1. γ-eucryptite (LiAlSiO$_{4}$) in Pc, No. 7: BSE on r2SCAN linear dichroism in Li K-edge XAS 9.2 Mb, redshift of the first lithium K-edge peak from the conduction band onset by the Bethe-Salpeter equation 0.7 eV
2. FeOCl-type titanium nitride bromide: r2SCAN electron effective mass m* 0.43 m_e
3. CdTi$_{2}$Si$_{2}$N$_{5}$ in R-3m, No. 166: r2SCAN+rVV10 total magnetic moment per atom 0.00 μB per atom
4. zinc cobaltite in P2/m, No. 10, temperature: 300: Boltzmann equation in PET-MAD, on a structure that the potential relaxed and DFT didn't direction-averaged lattice thermal conductivity at 300 K from the phonon BTE with a machine-learning interatomic potential 12.36 W/mK, lattice thermal conductivity along the most conductive direction at 300 K from the Boltzmann transport equation with a machine-learned potential 17.72 W/mK, κ$_{L}$ along the lowest-κ direction at 300 K (MLIP, BTE) 5.20 W/mK, ratio of maximum to minimum directional lattice thermal conductivity at 300 K from the Boltzmann transport equation with a machine learning interatomic potential 3.41, average isotopically pure lattice thermal conductivity at 300 K (BTE, machine-learning potential) 12.49 W/mK, mean frequency-normalised phonon linewidth at 300 K from MLIP-based Boltzmann transport 1.7 %
5. 4Hb-tantalum disulfide: optB86b-vdW average volume per atom 19.0 Å³/atom; vs measured: TaS2 (Fmm2): volume = 35.06 Å³/atom (diffraction)
6. SrHg2Ge2 in I4/mmm: r2SCAN density ρ 8.56 g/cm3, energy relative to the most stable decomposition products 83 meV/atom, atomization energy per atom 2.38 eV atom⁻¹, total density of states (TDOS) at E$_{F}$ 0.17 per eV per atom
7. SrGeSeS in P2$_{1}$/c, No. 14: HSE06 calculated E$_{gap}$ 2.18 eV
8. CsWAsO6 in P3, trigonal: r2SCAN density ρ 5.37 g/cm3, energy relative to the most stable decomposition products 94 meV/atom, atomization energy per atom 5.07 eV atom⁻¹
9. NaSrBiF$_{6}$ in P3, No. 143: r2SCAN calculated direct gap E$_{g}$^dir 6.01 eV
10. Au$_{4}$GaSn$_{3}$Sb in R3m, No. 160: PBEsol average volume per atom 22.1 Å³/atom
11. AgHg$_{2}$Te$_{2}$I in Imm2, No. 44: HSE06+D3 heat of formation -0.21 eV atom⁻¹
12. In2AlAsTe3 in Pm: HSE06 heat of formation -0.45 eV atom⁻¹
13. SrMg$_{4}$Zn in Cmcm, No. 63: PBEsol intrinsic resistivity at 300 K 11.5 uOhm cm
14. LiY2RuI2 in P-3m1: r2SCAN+rVV10 heat of formation -0.89 eV atom⁻¹
15. MoPt2-type VPt$_{2}$ in Immm, No. 71: r2SCAN incompressibility 271 GPa, G 122 GPa, Young's modulus E 318 GPa
16. BaUO$_{2}$Br$_{5}$F in P1, No. 1: r2SCAN Raman efficiency of the most intense line above 50 cm⁻¹ 367.5 10⁻⁹ per cm and steradian, total Raman scattering efficiency above 50 cm⁻¹ (excluding LO modes) 3156.4 10⁻⁹ per cm and steradian, contribution of the strongest Raman mode to the total peak area above 50 cm⁻¹ (without longitudinal optical modes) 12 %, highest Γ-point phonon frequency without LO–TO splitting 856 cm-1
17. yttrium oxybromide in R-3m, No. 166: r2SCAN electron effective mass m* 1.24 m_e
18. RaAcIrPt in P3m1, No. 156: anisotropic Eliashberg theory in PBEsol T$_{c}$ obtained by solving the anisotropic Eliashberg equations 0.0 K
19. BaPbSn$_{2}$ in P4/mmm, No. 123: r2SCAN, from the optical spectrum Drude plasma energy ħω_p 4.16 eV
20. LaAgTa$_{2}$O$_{7}$ in I-4m2, No. 119: r2SCAN density ρ 7.37 g/cm3, energy relative to the most stable decomposition products 57 meV/atom, atomization energy per atom 6.76 eV atom⁻¹
21. Y$_{2}$IrPtP$_{2}$ in Imm2, No. 44, no spin: r2SCAN average volume per atom 18.9 Å³/atom
22. tin selenohypodiphosphate in Pc, No. 7: DD-RSH-CAM with spin-orbit coupling calculated E$_{g}$^dir − E$_{g}$ (DD-RSH-CAM) 0.17 eV
23. SrMg$_{3}$O$_{4}$ in I-42m, No. 121: HSE06 total magnetic moment per atom 0.00 μB per atom
24. LiYSn in P6$_{3}$mc, No. 186: r2SCAN heat of formation -0.77 eV atom⁻¹